{"compound": "BaIr2B2H", "space_group": "I4mm", "system": "(001) surface", "method": "r2SCAN meta-GGA", "surface energy per unit area [J/m^2]": 0.8}
{"compound": "Ag₃NbTe₄", "space_group": "No. 215", "method": "r2SCAN+rVV10", "mean atomic volume [Å³ per atom]": 32}
{"compound": "Ga-doped SiGe (47% Ge, [Ga] = 10^19.5 cm⁻³) grown at 900 °C", "method": "HSE (25% exact exchange in Si, 33% in Ge) defect energies with mass action", "log10 of the hole concentration in cm⁻³": 19.50, "supersaturation in energy terms [eV]": -0.371}
{"compound": "Ca5Pt2Bi", "space_group": "I4/mcm", "method": "DFT (PBE)", "E_f [eV atom⁻¹]": -0.8}
{"compound": "PrRu₃B₂", "space_group": "No. 191", "method": "r2SCAN meta-GGA", "mean atomic volume [Å³ per atom]": 14, "lab value": "volume = 13.32 Å³/atom (diffraction)"}
{"compound": "Ni₃Sb₂Se₂", "space_group": "No. 164", "system": "compare: mixture", "method": "BEEF-vdW", "formation energy calculated with the BEEF-vdW functional [eV atom⁻¹]": -0.218, "formation energy uncertainty from the BEEF-vdW ensemble [eV atom⁻¹]": 0.097, "uncertainty in the energy above the competing-phase mixture [meV atom⁻¹]": 20, "fraction of the ensemble in which it is lower in energy than the mixture of competing phases [%]": 14}
{"compound": "Ca(N₃)₂ (calcium diazide)", "space_group": "No. 70", "method": "an estimate of Eu²⁺'s light (r2SCAN+U ΔSCF and a learned potential's force constants, scaled to measurement)", "estimated energy of the Eu(II) 5d → 4f emission transition [eV]": 1.67}
{"compound": "NbIO6", "space_group": "P-421m", "method": "HSE06 hybrid DFT", "calculated electronic band gap [eV]": 3.0}